Calculated properties

rock-salt titanium nitride (Fm-3m) (at 1.5 GPa) was studied in r2SCAN meta-GGA, where its average volume per atom equals 9.4 Å^3/atom. When TiN (Fm-3m) at ambient pressure is measured, the volume is 9.51 Å³/atom (diffraction). Within PET-OMAD-S (machine-learned potential), half-Heusler titanium cobalt antimonide (at 8 GPa) is found to have a lowest optical phonon frequency at Γ (imaginary shown as negative) of 256.0 1/cm, a directionally averaged lattice thermal conductivity κL at 300 K of 23.45 W/(m K) and an average lattice thermal conductivity of the isotopically pure crystal at 300 K of 23.93 W/(m K). Experiment gives TiCoSb (half-Heusler, F-43m) a thermal conductivity of 25 W/(m K) (323 K, undoped). B2NP (P-4m2) was studied in DFT-LDA, where its formation energy per atom equals -0.49 eV/atom. Within MACE-MPA-0+D3(BJ) (machine-learned potential), GaBNP (P3m1) (+1.2% biaxial strain in the (0001) plane) is found to have an average volume per atom of 12.0 Å^3/atom.